Simulation summary

We ran RPBE on the (001) surface of Tl2CoF4 (space group I4/mmm) (remark: relaxed again to a c axis 12% longer than its try's) and found that its adsorption energy of N by RPBE is 5.00 eV. We ran r2SCAN+rVV10 on S2O5F2(110) surface (space group P-421c, tetragonal) and found that its ionization energy is 9.42 eV. When CsTmCdTe3 (space group Cmcm, orthorhombic) is calculated with r2SCAN+rVV10 (remark: 4f moments left out), the net magnetic moment is 0.00 μB/atom. We ran r2SCAN+rVV10 on HgZn2Te3 (space group Cc, monoclinic) and found that its formation energy is -0.41 eV/atom. When CaAl2Sb2O7 (space group R32, rhombohedral) is calculated with r2SCAN+rVV10, the net magnetic moment is 0.00 μB/atom. We ran r2SCAN+rVV10 on Li17Ag3Sn6 (space group P31m, trigonal) and found that its volume is 18.1 Å³/atom. In the lab, it shows a volume of 18.43 Å³/atom (223 K, diffraction). When a Sn-for-S substitution in Hg2Cd3SeS4 (space group I-4m2, tetragonal) is calculated with the study of a defect (r2SCAN+rVV10, along one configuration coordinate), the width of the defect's emission band at half its height, at 300 K is 0.33 eV and the defect's Huang-Rhys factor is 22.5. When InTi7Si8O28 (space group C2, monoclinic) is calculated with r2SCAN+U, the formation energy is -3.07 eV/atom. We ran DFT (r2SCAN) on LaCuGa2 (space group Cmcm, orthorhombic) and found that its formation energy is -0.60 eV/atom. When the (201) surface of ScZr2Sb (space group P42/mmc) is calculated with r2SCAN+rVV10, the surface energy is 1.52 J/m2. We ran DD-r2SCANH with spin-orbit coupling on ordered Mg0.75Zn0.25O (space group Pm-3m, cubic) and found that its calculated band gap is 5.86 eV. When Zr5O2N4 (space group C2/m) is calculated with DFT (r2SCAN), the bulk modulus is 205 GPa. We ran DFT (r2SCAN) on a dilute As solute in HfZr3C4 (space group Pm-3m) and found that its heat of solution of As is 0.06 eV, its heat of solution of As at saturation is 2.01 eV and its change of volume by one atom of As is 14.1 Å³. We ran the study of a defect (r2SCAN, against HSE06's band edges, with one trapped carrier's self-interaction removed) on a N-for-O substitution in AgHgPO4 (space group Fdd2, orthorhombic) and found that its defect's formation energy in mid-gap, under the growth that favours it is 3.84 eV. When RbScS2 (space group P63/mmc) is calculated with DFT (r2SCAN), the formation energy is -2.00 eV/atom. When LuYO3 (space group P3m1, trigonal) is calculated with DFT (r2SCAN), the shear modulus is 48 GPa and the Young's modulus is 131 GPa. When Fe12As5 (space group R32, rhombohedral) is calculated with DFT (r2SCAN), the shear modulus is 45 GPa and the Young's modulus is 120 GPa. We ran r2SCAN+rVV10 on NaCaMgAlSi4O12 (space group C2, monoclinic) and found that its formation energy is -3.15 eV/atom. We ran DFT (r2SCAN) on CsYCdTe3 (space group Cmcm, orthorhombic) and found that its density is 5.17 g/cm³, its energy above competing phases is -17 meV/atom and its cohesive energy is 3.43 eV/atom. When an interstitial Be atom in cubic GaAs is calculated with the study of a defect in DD-RSH-CAM (with r2SCAN's lattice and size correction), the defect's donor level by DD-RSH-CAM, below the conduction-band bottom is 0.14 eV and the defect's deepest level by DD-RSH-CAM, from the nearer band edge is 0.39 eV. When TiPd2Zn (space group I4/mmm, tetragonal) is calculated with DFT (r2SCAN), the density is 9.32 g/cm³, the energy above competing phases is -22 meV/atom, the cohesive energy is 4.22 eV/atom and the states at Fermi level is 0.32 per eV per atom. We ran r2SCAN+rVV10 on BaSi2O5 (space group Pnma) and found that its formation energy is -3.21 eV/atom. In experiments on it, the formation enthalpy is -2553.1 kJ/mol (298 K). We ran r2SCAN, initial state alone on LiPd7 (space group Fm-3m) (element: Pd) and found that its mean initial-state estimate of the Pd 3d5/2 binding energy is 335.10 eV and its range of the initial-state estimates of Pd 3d5/2 over the sites is 0.17 eV. We ran DFT (r2SCAN) on Ca5SiO4(PO4)2 (space group P212121, orthorhombic) and found that its shear modulus is 45 GPa and its Young's modulus is 112 GPa. When Ca5SiO4(PO4)2 (silicocarnotite, Pnma) is measured, the Young's modulus is 80 GPa (sintered bulk ceramic).